Simulation summary

1. body-centered cubic K: r2SCAN+D4 volume per atom 75.1 Å³ per atom [lab value: volume 75.62 Å³/atom (diffraction)]
2. SnSiGe<sub>2</sub> (P-4m2, #115), uniaxial [100] strain of -1%: PET-MAD-S 1.6 (machine-learned potential) (remark: without LO-TO splitting) top zone-centre optical mode 370 cm⁻¹
3. RhTe (P63mc): DFT (PBEsol) ρ 8.487 g cm⁻³, mean NN distance 2.511 Å, unit-cell edge length a 3.572 Å, cell parameter along the c axis 8.163 Å, d<sub>min</sub>(Rh–any atom) 2.511 Å
4. SnCd<sub>2</sub>Li<sub>4</sub>GeS<sub>8</sub> (Pm, #6), at p = 0.5 GPa: r2SCAN meta-GGA volume per atom 21.8 Å³ per atom